- Mo<sub>3</sub>K<sub>2</sub>O<sub>10</sub> (C2/c): B3LYP electronic permittivity 2.82
- ZrSe<sub>3</sub> (P2<sub>1</sub>/m): optB86b-vdW volume 23.8 Å³/atom; vs measured: volume = 23.89 Å³/atom (diffraction)
- FeErO<sub>3</sub> orthoferrite: HSEsol lattice constant a 5.521 Å, lattice constant b 7.502 Å, lattice constant c 5.180 Å; vs measured: a = 5.582, b = 7.591, c = 5.263 Å (diffraction, on the paper's own axes)
- scheelite-type WPbO<sub>4</sub> (I4<sub>1</sub>/a): PBE+U isotropic shear modulus 23.2 GPa, isotropic Young's modulus 62.1 GPa, isotropic Poisson's ratio 0.342, elastic constant C11 101 GPa, elastic constant C12 59.3 GPa, elastic constant C13 47.5 GPa
- 1T-PtS<sub>2</sub> (P-3m1), on the r2SCAN+rVV10 structure: G0W0 from r2SCAN theoretical least direct gap 1.57 eV
- Ag<sub>5</sub>CsTe<sub>3</sub> (P4<sub>2</sub>/mnm): revPBE lattice constant a 15.167 Å, lattice constant c 4.740 Å; vs measured: a = 14.67, c = 4.6 Å
- PdMn (Pm-3m): DFT (PBEsol) spin moment of Mn 3.62 μB; vs measured: PdMn (P4/mmm): ordered moment = 4.4 μB (for Mn, neutron diffraction)
- PrAs (Fm-3m): r2SCAN+D4 volume 28.0 Å³/atom; vs measured: volume = 26.96 Å³/atom (diffraction)
- calcite CaCO<sub>3</sub> (R-3c): optB86b-vdW bulk modulus 81 GPa; vs measured: bulk modulus = 73.3 GPa (295 K, Voigt-Reuss-Hill average of measured elastic constants)
- Na<sub>6</sub>Si<sub>3</sub>OS<sub>8</sub> (P2<sub>1</sub>/c): HSEsol volume 21.6 Å³/atom
- CeRhAs (Pnma): DFT (PBEsol) elastic constant C33 228 GPa, elastic constant C44 42.8 GPa, elastic constant C66 45.0 GPa
- hexagonal MnLuO<sub>3</sub> (P6<sub>3</sub>cm): SCAN formation energy -3.03 eV/atom
- cubic Laves phase Al<sub>2</sub>Ce: r2SCAN+D3 lattice constant a 7.932 Å; vs measured: a = 8.04 Å (C15 (Cu2Mg type))
- Sm2Ti2O5S2 (I4/mmm), on the r2SCAN structure: HSE06 hybrid DFT (remark: 4f levels left out) theoretical band gap 1.97 eV; vs measured: band gap = 2.0 eV (approximate value)
- Th<sub>2</sub>Cu<sub>3</sub>K<sub>3</sub>S<sub>7</sub> (Cmcm): AM05 volume 23.4 Å³/atom; vs measured: Th2Cu3K3S7 (Pbcn): volume = 23.32 Å³/atom (273 K, diffraction)
- Gd<sub>2</sub>Ba<sub>3</sub>P<sub>4</sub>S<sub>16</sub> (Pbcn): vdW-DF3-opt2 lattice constant a 19.021 Å, lattice constant b 10.229 Å, lattice constant c 12.612 Å; vs measured: a = 19.127, b = 10.28, c = 12.648 Å (293 K, diffraction, on the paper's own axes)
- rutile ZnF<sub>2</sub>: r2SCAN meta-GGA highest phonon at Γ with LO-TO splitting 521 cm⁻¹
- otavite (CdCO3) (R-3c): SCAN lattice constant a 4.934 Å, lattice constant c 16.237 Å; vs measured: a = 4.92, c = 16.298 Å (calcite type (otavite), 299 K, X-ray diffraction)
- zircon-type VLuO<sub>4</sub> (I4<sub>1</sub>/amd): r2SCAN0 theoretical band gap 5.69 eV; vs measured: band gap = 3.79 eV (normal-incidence reflectance maximum)
- A15 Mo3Ga (Pm-3n): r2SCAN meta-GGA volume 15.1 Å³/atom; vs measured: volume = 15.06 Å³/atom (30 K, diffraction)
- CeTe<sub>3</sub> (Cmcm): revTPSS lattice constant a 4.385 Å, lattice constant b 25.618 Å, lattice constant c 4.391 Å; vs measured: b = 26.02 Å (single crystal, X-ray diffraction, on the paper's own axes)
- monoclinic GeP, on the r2SCAN+rVV10 structure: HSE06 hybrid DFT theoretical band gap 1.13 eV; vs measured: band gap = 0.9 eV
- C-type Sc<sub>2</sub>O<sub>3</sub>: HSEsol volume 11.6 Å³/atom; vs measured: volume = 11.89 Å³/atom (296 K, diffraction)
- chalcopyrite AlCuS<sub>2</sub>: PBE0 theoretical least direct gap 3.85 eV; vs measured: band gap = 3.5 eV (chalcopyrite)